{"compound": "Ni₂PtFe", "space_group": "P6̄m2", "system": "+1.2% strain applied along the [11̄00] axis", "method": "AM05", "electronic density of states near the Fermi level (within about 0.2 eV) [states/eV per atom]": 1.100, "Fermi-surface average of vF [10⁵ m/s]": 2.856, "spin polarization near EF [%]": -64.61, "maximum spin magnetic moment on a single atom [Bohr magnetons]": 2.668}
{"compound": "NiPtFeCo", "space_group": "Pmmm", "method": "DFT (LDA)", "cell volume per atom [Å^3/atom]": 11.6}
{"compound": "wurtzite gallium arsenide", "space_group": "P6₃mc", "method": "GFN1-xTB (tight binding)", "cell volume per atom [Å^3/atom]": 24.1, "experiment": "GaAs (F-43m): volume = 22.59 Å³/atom (diffraction)"}
{"compound": "Sr2HfPbO6", "space_group": "P4/mmm", "method": "DFT-PBEsol", "lowest zone-center optical phonon frequency (negative if imaginary) [cm⁻¹]": -91.87}
{"compound": "CdH2O2", "space_group": "P-3m1", "system": "+3% uniaxial strain along [11-20]", "method": "r2SCAN+rVV10", "average Poisson strain [%]": -1.014}
{"compound": "SbFeO₃", "space_group": "R3m", "system": "+1.5% strain applied along the [0001] axis", "method": "DFT-HSE06", "net magnetic moment μ [μB per atom]": 0.00}
{"compound": "ScInAl2O6", "space_group": "P-3m1", "method": "DFT-PBEsol", "lowest zone-center optical phonon frequency (negative if imaginary) [cm⁻¹]": 109.5, "one-third of the trace of the high-frequency dielectric tensor": 4.027, "direction-averaged n(0)": 2.007, "refractive index difference ne − no": -0.068}
{"compound": "MoP2", "space_group": "Cmc21", "system": "+4.5% shear strain between [100] and [010]", "method": "DFT-PBEsol", "electronic density of states near the Fermi level (within about 0.2 eV) [states/eV per atom]": 0.167, "strain energy Es [meV atom⁻¹]": 11.66, "shearing stress [GPa]": 5.754}
{"compound": "inverse Heusler NiFe₂Si", "system": "at 20 gigapascals", "method": "MS2", "net magnetic moment μ [μB per atom]": 1.21, "experiment": "NiFe2Si (inverse Heusler, Hg2CuTi type, F-43m) at ambient pressure: saturation moment per atom = 1.025 μB (SQUID magnetometry)"}
{"compound": "marcasite-type ruthenium diarsenide", "space_group": "Pnnm", "system": "+2% biaxial strain parallel to (001)", "method": "DFT-PBE", "me* [m_e]": 0.72}
{"compound": "Al3PAs2", "space_group": "P63mc", "method": "PET-OMat-S+D3(BJ) (machine-learned potential)", "c44 [GPa]": 34.43}
{"compound": "GaInNAs", "space_group": "Pmm2", "method": "PBEsol+D3(BJ)", "electronic density of states near the Fermi level (within about 0.2 eV) [states/eV per atom]": 0.245, "Fermi-surface average of vF [10⁵ m/s]": 5.216}
{"compound": "wurtzite silicon carbide", "system": "+2% biaxial strain parallel to (112̄0)", "method": "DFT-PBEsol", "strain energy Es [meV atom⁻¹]": 13.06, "half-trace of the in-plane stress tensor (compression negative) [GPa]": 10.48}
{"compound": "MoSi2-type CuHf₂", "space_group": "I4/mmm", "method": "vdW-DF-C09", "electronic density of states near the Fermi level (within about 0.2 eV) [states/eV per atom]": 0.518, "Fermi-surface average of vF [10⁵ m/s]": 4.078}
{"compound": "Ga3PAsSb", "space_group": "Imm2", "method": "PBE+D3", "formation energy [eV/atom]": -0.28}
{"compound": "In2Ga3AlAs6", "space_group": "Cm", "system": "-1% uniaxial strain along [100]", "method": "DFT-PBEsol", "lattice constant a [angstrom]": 13.49, "b [angstrom]": 4.109, "c lattice constant [angstrom]": 11.65, "crystallographic density Dx [g/cm³]": 5.199, "average distance from each atom to its closest neighbor [angstrom]": 2.470, "minimum first-shell distance around As [angstrom]": 2.422}
{"compound": "YScInN3", "space_group": "Imm2", "method": "DFT-r2SCAN", "formation energy [eV/atom]": -1.35}
{"compound": "HfMo₃S₈", "space_group": "P6̄m2", "method": "DFT-PBEsol", "electronic density of states near the Fermi level (within about 0.4 eV) [states/eV per atom]": 0.109}
{"compound": "Na3GdBr6", "space_group": "R3", "system": "+1.5% uniaxial strain along [0001]", "method": "DFT-PBE", "cell volume per atom [Å^3/atom]": 32.6}
{"compound": "klockmannite copper(II) selenide", "method": "r2SCAN+D3(BJ)", "electronic density of states near the Fermi level (within about 0.4 eV) [states/eV per atom]": 0.317}
{"compound": "Pb2HfTiO6", "space_group": "P4/mmm", "method": "SevenNet-l3i5 (machine-learned potential)", "formation energy [eV/atom]": -2.41}
{"compound": "perovskite potassium nickel trifluoride", "space_group": "Pm3̄m", "system": "+1.6% biaxial strain parallel to (001)", "method": "RPBE", "remark": "doubtful", "lowest zone-center optical phonon frequency (negative if imaginary) [cm⁻¹]": 115.8}
{"compound": "wurtzite AlN", "space_group": "P63mc", "method": "DFT-PBEsol", "remark": "without LO-TO splitting", "maximum zone-center phonon frequency (no LO-TO splitting) [cm⁻¹]": 715, "experiment": "AlN (F-43m): highest zone-centre phonon = 646 cm⁻¹ (film, infrared spectroscopic ellipsometry)"}
{"compound": "WS₂ (tungsten disulfide)", "system": "two-dimensional structure, +2% in-plane uniaxial strain perpendicular to the shortest lattice vector, other dimensions fixed", "method": "DFT-r2SCAN", "theoretical band gap Eg [eV]": 1.63}
{"compound": "LaCaNaBr₆", "space_group": "P312", "method": "AM05", "formation energy [eV/atom]": -2.14}
{"compound": "Sn₃TiS₇Se", "system": "two-dimensional structure", "method": "HSE03", "theoretical band gap Eg [eV]": 1.08}
{"compound": "BiSbSeTe2", "space_group": "Imm2", "method": "rev-vdW-DF2", "cell volume per atom [Å^3/atom]": 32.0}
{"compound": "TaSbS₅", "space_group": "Pm", "system": "at 12 gigapascals", "method": "DFT (LDA)", "crystallographic density Dx [g/cm³]": 5.997, "average distance from each atom to its closest neighbor [angstrom]": 2.286, "mean first-shell distance ⟨R⟩ for the S site [angstrom]": 2.484}
{"compound": "In₂Sc₂LaN₅", "space_group": "R3m", "method": "optB88-vdW", "theoretical minimum direct band gap [eV]": 1.305}
{"compound": "PbGe₂SnTe₅", "space_group": "P3m1", "system": "at 2 gigapascals", "method": "DFT (LDA)", "remark": "doubtful", "electronic density of states near the Fermi level (within about 0.2 eV) [states/eV per atom]": 0.496}
{"compound": "ordered Ge₀.₂₅Si₀.₇₅C", "space_group": "Cm", "method": "DFT-PBEsol", "electronic density of states near the Fermi level (within about 0.2 eV) [states/eV per atom]": 0.161}
{"compound": "ordered Hg₀.₂Zn₀.₈S", "space_group": "R3m", "method": "SevenNet-0 (machine-learned potential)", "lowest zone-center optical phonon frequency (negative if imaginary) [cm⁻¹]": 31.56}